GGA-PBE run on D019 Co₃Nb, (0001) slab, 4.1 Å slab finished: surface energy σ = 2.53 J/m²
r²SCAN run on GeSi2 in Imm2, (100) surface, 7.8 Å film, hydrogen-capped finished: calculated bandgap = 1.43 eV
GGA-PBEsol run on AlInCu₂O₄ in No. 12, (010) slab, 4.6 Å slab finished: electron affinity (EA) = 4.33 eV
PBE+D3(BJ) run on 3R-ZIS finished: mean atomic volume = 22.7 Å³/atom [experiment: volume 22.65 Å³/atom (diffraction)]
MACE-MPA-0 (machine-learned potential) run on CuIr in No. 187 finished: G_VRH = 91.86 GPa, Young's modulus (Voigt–Reuss–Hill average) = 244.9 GPa, elastic tensor component C11 = 443.7 GPa, elastic tensor component C12 = 234.4 GPa, elastic tensor component C13 = 137.9 GPa, elastic tensor component C33 = 340.3 GPa
r²SCAN run on Si₅C₃Ge₂ in No. 119 finished: a-axis lattice constant = 3.360 Å, c = 24.67 Å
GGA-PBEsol run on calcite calcium carbonate finished: εs = 8.7 [experiment: static permittivity 8 (calcite, typical rounded value, at MHz to GHz)]
GGA-PBEsol run on TaNbO5 in P2/m finished: mean atomic volume = 13.8 Å³/atom
revTPSS run on GeHf₂SnO₈ in No. 115 (remark: doubtful: it includes the strain energy of another functional's geometry) finished: enthalpy of formation = -2.32 eV atom⁻¹
GGA-PBE run on CoFeB₂ in No. 38, (010) slab, 8.6 Å slab finished: surface energy σ = 3.18 J/m²
HSE run on AlScSb₂ in No. 160, (112̄0) slab, 8.9 Å slab (remark: doubtful: the cells may differ in a second way, such as a distortion that only some of them made, so their differences needn't come from the stated change) finished: calculated minimum direct energy gap = 0.854 eV
GGA-PBEsol run on TiZrSi₄ in No. 22, substitutional In on the Si site (In_Si) (next to 9 Si, 2 Ti and 3 Zr), substitution level 1/24 finished: D(E) averaged from about 0.4 eV below to about 0.4 eV above EF = 0.384 states/eV per atom